DFT results

* TaCl2I2 (No. 71), +6.75% shear strain between [010] and [100]: r2SCAN+rVV10 computed E_gap 1.34 eV
* Sr6Cr2Rh3O15 (No. 155): PBE+U magnetic moment per atom 0.12 μ_B/atom
* KNbCl6 (F-43m), +1.6% biaxial strain in the (001) plane: LDA (remark: without LO-TO splitting) highest optical phonon frequency at Γ 379 1/cm
* Mn2PbP2 (No. 194): rev-vdW-DF2 electronic density of states near the Fermi level (within about 0.2 eV) 0.641 states/eV per atom, spin polarization near the Fermi level -35.28 %, largest local magnetic moment (spin contribution) 2.286 μ_B
* Al2PAs (P3m1), +3% biaxial strain in the (0001) plane, other dimensions held: GGA-PBE computed E_gap 1.47 eV
* SnSi3CGe3 (No. 8): SCAN (remark: doubtful: it includes the strain energy of another functional's geometry) formation energy 0.19 eV/atom
* TaHfCN (No. 160): r²SCAN (remark: doubtful: it includes the strain energy of another functional's geometry) formation energy -1.26 eV/atom
* WMoAgAl5 (No. 123): optB88-vdW average volume per atom 15.7 Å³/atom
* NiPd (P4/nmm): PET-OMat-S (machine-learned potential) Hill-averaged shear modulus GH 64.44 GPa, modulus of elasticity (Hill average) 172.6 GPa, C11 265.2 GPa, C12 117.5 GPa, C13 159.7 GPa, C33 207.1 GPa
* MgHgZn2S4 (No. 156): HSE06@PBE computed E_gap 1.87 eV
* C15 ScAl2 (Fd-3m): GGA-PBE (remark: without LO-TO splitting) highest optical phonon frequency at Γ 460 1/cm
* AlB5N6 (No. 189): LDA computed E_gap 3.72 eV
* HfV3Si8 (No. 38), +0.75% uniaxial strain along [001]: rSCAN electronic density of states near the Fermi level (within about 0.4 eV) 0.469 states/eV per atom
* HfVO4 (No. 65), +0.8% uniaxial strain along [100]: GGA-PBEsol lattice parameter along the a axis 6.580 Å, b-axis length 6.595 Å, unit-cell parameter c 3.067 Å, density 7.321 g/cm^3, mean nearest-neighbour (NN) spacing 1.957 Å, shortest center-to-vertex distance in the O coordination polyhedron 1.927 Å
* Zn2HfGeO6 (R3): revPBE mh* (harmonic average over directions) 3.485 m0
* 3C-SiC (No. 216), +0.5% biaxial strain in the (001) plane: GFN1-xTB (tight binding) average volume per atom 11.3 Å³/atom [observed: unstrained SiC (F-43m): volume 10.35 Å³/atom (diffraction)]
* WHfS3Se, sheet: GGA-PBE electronic density of states near the Fermi level (within about 0.2 eV) 0.539 states/eV per atom
* Ni2CuSn (No. 216), at 6 GPa: GGA-PBEsol average volume per atom 12.6 Å³/atom [observed: Ni2CuSn (Fm-3m) at ambient pressure: volume 13.05 Å³/atom (diffraction)]
* ordered MoS0.25Se1.75 (No. 156), +2% biaxial strain in the (0001) plane, other dimensions held: HSE06@PBE computed E_gap 0.75 eV
* Fe3CoNi2 (No. 12): SevenNet-0 (machine-learned potential) average volume per atom 11.3 Å³/atom
* ScBiO3 (No. 155): LDA (remark: doubtful: it includes the strain energy of another functional's geometry) formation energy -2.48 eV/atom
* TiSnS4, isolated sheet, -3% biaxial strain in its plane: GGA-PBE mean nearest-neighbour (NN) spacing 2.463 Å, vertical distance between the top and bottom atoms 2.995 Å, shortest center-to-vertex distance in the S coordination polyhedron 2.436 Å, longest S–X distance (X = first-shell neighbor) 2.589 Å
* ordered PtSe0.25S1.75, isolated sheet, +1% biaxial strain in its plane: GLLB-SC mh* (harmonic average over directions) 1.060 m0
* Sn4GeSi3 (Pmm2), -2.4% biaxial strain in the (010) plane: PET-OMat-S (machine-learned potential) average volume per atom 27.4 Å³/atom